First-principles data

compound; space group; system; method; remark; result; lab value
monoclinic Cd₂Cs₂Po₂S; C2/m; neutral point defect Cdᵢ, 28 atoms/cell; DFT (PBEsol); -; "theoretical widest band gap in the vicinity of the Fermi level 0.348 eV; theoretical occupied-unoccupied gap 0.348 eV"; -
monoclinic Ba₂O₇Ta₂; C2/m; neutral point defect V_Ta, 33 atoms/cell; DFT (LDA); doubtful; theoretical widest band gap in the vicinity of the Fermi level 1.850 eV; -
monoclinic B₃Ca₄O₁₀Sm; Cm; neutral point defect V_B (site 1 of 2), 36 atoms/cell; DFT (PBEsol); -; "theoretical widest band gap in the vicinity of the Fermi level 2.004 eV; theoretical occupied-unoccupied gap 0.091 eV"; -
tetragonal F₂Sr₂Te₂Zn; P-4m2; point defect Co_Zn, on 1 of 4 sublattice sites; hybrid DFT (HSE06); -; "theoretical widest band gap in the vicinity of the Fermi level 1.953 eV; theoretical occupied-unoccupied gap 1.953 eV; total spin magnetic moment of the cell 3 Bohr magnetons; maximum atom-resolved spin moment 2.551 Bohr magnetons"; -
BaAg2SiSe2Te2; C2; neutral Si vacancy, 32-atom cell; hybrid DFT (HSE06); -; "theoretical widest band gap in the vicinity of the Fermi level 1.358 eV; theoretical occupied-unoccupied gap 1.358 eV"; -
monoclinic FHfS₂Tl; P2₁/m; -; hybrid DFT (HSE06); -; "theoretical widest band gap in the vicinity of the Fermi level 2.224 eV; theoretical occupied-unoccupied gap 2.224 eV"; -
monoclinic ordered Mg₀.₅Cd₀.₅Se; Cm; point defect Li_Cd (site 2 of 2), on 1 of 8 sublattice sites; hybrid DFT (HSE06); -; "theoretical widest band gap in the vicinity of the Fermi level 2.521 eV; theoretical occupied-unoccupied gap 0.000 eV"; -
anatase TiO2; I41/amd; Br substituting for O, 1 in 20; hybrid DFT (HSE06); -; "theoretical widest band gap in the vicinity of the Fermi level 3.278 eV; theoretical occupied-unoccupied gap 0.000 eV"; undoped TiO2 (anatase, I41/amd): band gap 3.2 eV
rhombohedral Cd₅S₄Se₃Zn₂; R3m; neutral point defect V_Se (site 3 of 3), 42 atoms/cell; HSE12; -; "theoretical widest band gap in the vicinity of the Fermi level 1.976 eV; theoretical occupied-unoccupied gap 1.976 eV"; -
cubic spinel Ga₂O₄Zn; -; point defect Se_Zn, 25% Se doping; HISS+SOC; -; "theoretical widest band gap in the vicinity of the Fermi level 2.995 eV; theoretical occupied-unoccupied gap 2.995 eV"; -
trigonal PtS₅Se₃Sn₃; P3m1; -; HSE06+D3(BJ); -; "theoretical widest band gap in the vicinity of the Fermi level 1.049 eV; theoretical occupied-unoccupied gap 1.049 eV"; -
triclinic CdMgTe₁₀Zn₈; P1; -; DD-r2SCANH; -; "theoretical widest band gap in the vicinity of the Fermi level 2.298 eV; theoretical occupied-unoccupied gap 2.298 eV"; -
orthorhombic ordered Hf₀.₂₅Ti₀.₇₅O₂; Immm; -; M08-HX; -; "theoretical widest band gap in the vicinity of the Fermi level 6.894 eV; theoretical occupied-unoccupied gap 6.894 eV"; -
rhombohedral AlBa₂O₆Ru; R-3m; -; DFT (r2SCAN); not the ground state; "theoretical widest band gap in the vicinity of the Fermi level 0.757 eV; theoretical occupied-unoccupied gap 0.757 eV"; -
triclinic MnS₄Sb₂; P-1; point defect Br_S (site 2 of 4), on 1 of 16 sublattice sites; B1WC; "not the ground state; doubtful: the moment doesn't fit the electron count, so bands are partly filled on this k-mesh"; "theoretical widest band gap in the vicinity of the Fermi level 1.096 eV; theoretical occupied-unoccupied gap 0.000 eV; total spin magnetic moment of the cell 20 Bohr magnetons; maximum atom-resolved spin moment 4.429 Bohr magnetons"; undoped MnS4Sb2 (phase not stated): band gap 1.0 eV (600 to 750 K, thermal gap, electrical conductivity)
geikielite (MgTiO3); R-3; Hf substituting for Ti, 7.14% Hf; HISS; -; "theoretical widest band gap in the vicinity of the Fermi level 6.219 eV; theoretical occupied-unoccupied gap 6.219 eV"; undoped MgTiO3 (R-3): band gap 3.7 eV (298 K)
CuAlS2; P-4m2; Te substituting for S, 1 in 32; r2SCAN0; -; "theoretical widest band gap in the vicinity of the Fermi level 3.565 eV; theoretical occupied-unoccupied gap 3.565 eV"; undoped CuAlS2 (chalcopyrite, I-42d): band gap 3.5 eV (298 K)
epsilon-InSe; P-6m2; -; HSE06+D3; -; "theoretical widest band gap in the vicinity of the Fermi level 1.228 eV; theoretical occupied-unoccupied gap 1.228 eV"; band gap 1.31 eV (4 K, near-band-edge photoluminescence peak)
trigonal F₆PdTl₂; P-3m1; point defect In_Tl, on 1 of 6 sublattice sites; hybrid DFT (HSE06); doubtful: two programs disagree under PBEsol; "theoretical widest band gap in the vicinity of the Fermi level 2.709 eV; theoretical occupied-unoccupied gap 2.709 eV"; -
tetragonal NO₂SrTa; P4mm; -; rev-vdW-DF2; -; "theoretical widest band gap in the vicinity of the Fermi level 1.325 eV; theoretical occupied-unoccupied gap 1.325 eV"; NO2SrTa (perovskite, I4/mcm): band gap 2.2 eV
BaSc2Se4O12; P-1; neutral O interstitial, 38-atom cell; hybrid DFT (HSE06); -; "theoretical widest band gap in the vicinity of the Fermi level 5.500 eV; theoretical occupied-unoccupied gap 5.500 eV"; -
orthorhombic CsCuSe; Cmcm; neutral point defect Csᵢ, 36 atoms/cell; hybrid DFT (HSE06); -; "theoretical widest band gap in the vicinity of the Fermi level 2.305 eV; total spin magnetic moment of the cell 1 Bohr magnetons; maximum atom-resolved spin moment 0.014 Bohr magnetons"; -
hexagonal LiO; -; point defect Ca_Li (site 1 of 2), on 1 of 36 sublattice sites; DFT (r2SCAN); -; "theoretical widest band gap in the vicinity of the Fermi level 2.234 eV; theoretical occupied-unoccupied gap 0.000 eV"; undoped LiO (P63/mmc): optical gap 3.0 eV (powder, 295 K, UV/Vis diffuse reflectance)
monoclinic Al₄N₃P; Pm; neutral point defect Fᵢ, 32 atoms/cell; hybrid DFT (HSE06); doubtful; "theoretical widest band gap in the vicinity of the Fermi level 1.384 eV; total spin magnetic moment of the cell 0.000 Bohr magnetons; maximum atom-resolved spin moment 0.000 Bohr magnetons"; -